DFT results

PBE run on NaLi₅MnCl₈ (Immm) finished: average volume per atom = 19.6 Å3/atom
PBEsol run on Ta₂GaC MAX phase finished: average volume per atom = 14.0 Å3/atom
SevenNet-0 (machine-learned potential) run on K₂MgCl₄ (I4/mmm) finished: average volume per atom = 28.3 Å3/atom
PET-OMat-S (machine-learned potential) run on B₄As₂BiSb (P4̄2m) finished: average volume per atom = 16.7 Å3/atom
LDA run on Na2LiSn (P63/mmc) finished: average volume per atom = 25.1 Å3/atom
PET-OMAD-S (machine-learned potential) run on GeSc₂SeS₃ (Imm2) finished: average volume per atom = 20.6 Å3/atom
SevenNet-0 (machine-learned potential) run on Li3AgF4 (Im-3m) finished: average volume per atom = 10.8 Å3/atom
vdW-DF-cx run on Hf2ZrTiO8 (Pmm2) finished: average volume per atom = 19.7 Å3/atom
PBE run on ordered In₀.₇₅Al₀.₂₅N (Pmmm) finished: average volume per atom = 12.0 Å3/atom
rigid-ion Morse (force field) run on Ca₄ZnO₅ (I4/m) finished: average volume per atom = 12.8 Å3/atom
PET-OMat-S (machine-learned potential) run on In2GaPAs2 (P3m1) finished: average volume per atom = 26.7 Å3/atom
PBE run on KNaSbNbO₆ (F4̄3m) finished: average volume per atom = 12.7 Å3/atom
GFN1-xTB (tight binding) run on Sn2Si3CGe4 (Cm) finished: average volume per atom = 21.3 Å3/atom
PBEsol run on ThAg2 (P6/mmm) finished: average volume per atom = 22.0 Å3/atom [measured: volume 22.65 Å³/atom (diffraction)]
PBEsol run on CaCN₂ (C2/m) finished: average volume per atom = 14.3 Å3/atom [measured: CaCN2 (R-3m): volume 14.54 Å³/atom (diffraction)]
PBE run on AuInSn (C2/m) finished: average volume per atom = 24.8 Å3/atom
PBEsol run on B1 BaSe finished: average volume per atom = 35.4 Å3/atom [measured: volume 35.94 Å³/atom (diffraction)]
PBEsol run on CoNiB₂ (Pmn2₁) finished: average volume per atom = 7.7 Å3/atom
PBE run on beta-Mg₂Si finished: average volume per atom = 21.4 Å3/atom [measured: volume 21.22 Å³/atom (diffraction)]
r2SCAN run on AlBN₂ (R3m) finished: average volume per atom = 8.2 Å3/atom
AM05 run on Nb2VSn (Ama2) finished: average volume per atom = 17.2 Å3/atom
PBE run on HfSnO₄ (Pmma) finished: average volume per atom = 30.0 Å3/atom
PET-OMAD-S (machine-learned potential) run on TiIrSi₂ (Pmc2₁) finished: average volume per atom = 13.9 Å3/atom
PBE run on Li₃AlGa₂O₆ (C2/m) finished: average volume per atom = 8.9 Å3/atom
PBEsol run on GeSn₂SiO₈ (P2/m) finished: average volume per atom = 10.4 Å3/atom
MACE-MPA-0 (machine-learned potential) run on LiTi₂O₄ (Imm2) finished: average volume per atom = 10.3 Å3/atom [measured: LiTi2O4 (Fd-3m): volume 10.55 Å³/atom (diffraction)]
PBE run on RbNaClI (P4mm) finished: average volume per atom = 39.4 Å3/atom
LDA run on VMoN₂ (P3̄m1) finished: average volume per atom = 9.0 Å3/atom
LDA run on alpha-PbO2-type TiO₂ finished: average volume per atom = 9.9 Å3/atom [measured: TiO2 (P42/mnm): volume 10.41 Å³/atom (diffraction)]
r2SCAN run on FeCoMnNi (P4mm) finished: average volume per atom = 11.9 Å3/atom
PET-OMat-S (machine-learned potential) run on PtAuGe₈ (C222) finished: average volume per atom = 19.1 Å3/atom
PET-OMAD-S (machine-learned potential) run on Ga2AlAsSb2 (P3m1) finished: average volume per atom = 26.8 Å3/atom